DFT results

With DFT-r2SCAN, we obtain for the rock salt zirconium(III) nitride (110) surface (Fm-3m, #225) (9.7 Å thick layer) a surface energy σ of 2.76 J/m2. Calculations on the (110) surface of Na2BrF (P4/mmm) (5.6 Å film) with HSE06@PBE yield an electron affinity χ of 1.93 eV. As measured, Zn0.5Cd0.5Se0.5S0.5 (wurtzite, P63mc) has a band gap of 2.43 eV (film, 300 K, optical transmission). With HSE06@PBE, we obtain for ordered Zn0.5Cd0.5Se0.5S0.5 (Pm, #6) a calculated bandgap of 1.98 eV. Experiment gives Au (Fm-3m) a C11 of 192.44 GPa (single crystal, 296.5 K) and a C12 of 162.98 GPa (single crystal, 296.5 K). With PW91, we obtain for face-centered cubic gold a D(E) averaged from about 0.4 eV below to about 0.4 eV above E_F of 0.305 states/eV per atom, an elastic tensor component C11 of 159.2 GPa and an elastic tensor component C12 of 136.9 GPa. Calculations on Hf2MgSrO6 (I-42m, #121) with DFT-PBEsol yield a CBM effective mass of 0.41 mₑ. Calculations on the ordered Hf0.5Zr0.5O2 (010) surface (P21/m, #11) (5.4 Å thick layer) with DFT-PBE yield an electron affinity χ of 2.67 eV. With DFT-PBE, we obtain for the (11-20) surface of ScP (scandium monophosphide) (P63/mmc, #194) (3.7 Å thick layer) an IP of 5.10 eV. With DFT-PBE, we obtain for the tetragonal tungsten silicide (110) surface (4.6 Å thick layer) a surface energy σ of 2.23 J/m2. Calculations on the (001) surface of Ti2Ag (I4/mmm) (11.8 Å film) with LDA (VWN) yield a calculated bandgap of 0.00 eV. With DFT-PBEsol, we obtain for Mg3SeTe2 (C2/m, #12) a volume of 23.9 Å³/atom. Calculations on the PbMgSeTe (11-20) surface (R3m, #160) (8.5 Å thick layer) with DFT-PBE yield a surface energy σ of 0.24 J/m2. As measured, bulk SiP (Cmc21) has a band gap of 1.71 eV. Calculations on a 2D form of SiP (silicon monophosphide) (C2/m, #12) (2-layer) with HSE06@PBE yield a calculated E_g^dir of 2.049 eV. Calculations on a neutral Y-on-Sc antisite defect in In2ScYN4 (P4/mmm, #123) (32-atom simulation cell) with DFT-PBEsol yield a D(E) averaged from about 0.4 eV below to about 0.4 eV above E_F of 0.021 states/eV per atom. With DFT-PBEsol, we obtain for the PtPdF6 (11-20) surface (R-3, #148) (13.2 Å thick layer) a D(E) averaged from about 0.2 eV below to about 0.2 eV above E_F of 0.865 states/eV per atom. Calculations on substitutional P on the S site in berndtite (stannic sulfide) (P-3m1, #164) (+1.6% (0001) epitaxial strain, dopant fraction 1/18) with PBE+D3(BJ) yield an a of 3.728 Å, a c-axis lattice parameter of 5.514 Å, a ⟨d_NN⟩ (dopant site, 3-fold coordination) of 2.606 Å and a ΔV/V (per-atom volumes) of -3.535 %. Calculations on the ordered In0.6Ga0.4P0.8As0.2 (11-20) surface (R3m, #160) (4.1 Å thick layer) with DFT (LDA) yield an electron affinity χ of 3.71 eV.